Within r²SCAN with spin–orbit coupling, Fe4Ta in I4/m is found to have a Ta orbital magnetic moment (spin quantization axis along c) of -0.029 μB and an orbital moment of Fe for a-axis magnetisation of 0.061 μB. Within r2SCAN meta-GGA, amorphous Co68Ga19Zr13 (remark: a learned potential made the glass; the density missed its lab check) is found to have a mean coordination by solid-angle shells of 12.360 and a mean bond length by solid-angle shells of 2.634 Å. Within r²SCAN+rVV10 with HSE06 band edges, Co incorporated on the Ba sublattice (CoBa) in Ba2OSe in Pmn21 (2a site at x = 0, y = 0.07, z = 0, growth conditions giving the lowest defect formation energy) (remark: further charges may be stable) is found to have a formation energy E_f of the defect with charge +3 for a Fermi level at the top of the valence band of 1.32 eV, a formation energy E_f of the defect with charge +2 for a Fermi level at the top of the valence band of 0.82 eV, a formation energy E_f of the defect with charge +1 for a Fermi level at the top of the valence band of 0.91 eV and a formation energy E_f of the defect with charge 0 for a Fermi level at the top of the valence band of 1.36 eV. alpha-GeTe in R3m was studied in r2SCAN meta-GGA, where its shear modulus of a randomly oriented polycrystal equals 23.7 GPa, its E (polycrystalline average) equals 56.9 GPa, its effective isotropic Poisson ratio equals 0.201, its second-order elastic constant C11 equals 90.5 GPa, its second-order elastic constant C12 equals 19.6 GPa and its second-order elastic constant C13 equals 17.9 GPa. As measured, it has a shear modulus of 20 GPa (resonant ultrasound spectroscopy at room temperature), a Young's modulus of 58.5 GPa (rhombohedral, ceramic, 300 K, derived from ultrasonic sound velocities) and a Poisson's ratio of 0.27 (resonant ultrasound spectroscopy at room temperature).